Computed values

Co₃Zr₃GeSi₂ [P6̄2m, #189] | SevenNet-0 (machine-learned potential) (remark: without LO-TO splitting) | top zone-centre optical mode: 322 cm^-1
SnSi₃O₈ [C2, #5] | rigid-ion Morse (force field) (remark: without LO-TO splitting) | top zone-centre optical mode: 1057 cm^-1
Na2CuBr3 [P-3m1] | PET-MAD-S 1.6 (machine-learned potential) (remark: without LO-TO splitting) | top zone-centre optical mode: 217 cm^-1
NaSbO₃ [Cmcm, #63] | MACE-MPA-0 (machine-learned potential) (remark: without LO-TO splitting) | top zone-centre optical mode: 775 cm^-1
BiTh₂N₂ [I4/mmm, #139], at 4 GPa | PET-OMat-S (machine-learned potential) (remark: without LO-TO splitting) | top zone-centre optical mode: 559 cm^-1
W₅Ta₃ [Pmmm, #47] | EAM (force field) (remark: without LO-TO splitting) | top zone-centre optical mode: 211 cm^-1
WSi [P6̄m2, #187] | PET-OMat-S (machine-learned potential) (remark: without LO-TO splitting) | top zone-centre optical mode: 400 cm^-1
Li2MgSb [P63/mmc] | PW91 (remark: without LO-TO splitting) | top zone-centre optical mode: 380 cm^-1
HfSiO₄ [C2/m, #12] | DFT-PBEsol (remark: without LO-TO splitting) | top zone-centre optical mode: 1048 cm^-1 [experiment: HfSiO4 (I41/amd): highest zone-centre phonon = 1022 cm⁻¹ (powder, Raman spectroscopy)]
InY₂N₃ [P3̄m1, #164], on the lattice of Sc2InN3 | DFT-PBEsol (remark: without LO-TO splitting) | top zone-centre optical mode: 673 cm^-1
ZnSrF₄ [P4/mmm, #123] | PET-MAD-S 1.6 (machine-learned potential) (remark: without LO-TO splitting) | top zone-centre optical mode: 425 cm^-1
Ir₃RuO₈ [R3̄, #148] | DFT-PBE (remark: without LO-TO splitting) | top zone-centre optical mode: 669 cm^-1